Experiment gives Hf (P63/mmc) at ambient pressure a Debye temperature of 252 K (compiled low-temperature limit). hcp Hf [P63/mmc] (at 3 GPa) was studied in GGA-PBEsol, where its Debye temperature from elastic constants equals 242.7 K.
Within GGA-PBEsol, Bi1 Na1 Te2 [R-3m, rhombohedral] (remark: without LO-TO splitting) is found to have a top zone-centre optical mode of 145 cm^-1.
1T-SnSSe (+1% biaxial strain in the (0001) plane) was studied in PBE+D3(BJ), where its out-of-plane strain normal to (0001) equals -1.071 %.
Experimentally, unstrained C1 Si1 (phase not stated) has a Poisson's ratio of 0.14 (ceramic grade C1 Si1-3) and a longitudinal speed of sound of 11.94 km/s (typical polycrystalline ceramic, density 3.16 g/cm3). Within GGA-PBEsol, C1 Si1 [P3m1, trigonal] (-1.5% biaxial strain in the (0001) plane) is found to have a c33 of 526.0 GPa, a c44 of 128.0 GPa, a strain energy per atom of 8.927 meV per atom, an average in-plane stress (σxx + σyy)/2 (tensile > 0) of -8.856 GPa, a Poisson's ratio νH in the Hill approximation of 0.200 and a longitudinal sound speed in the polycrystalline material of 11.96 km/s.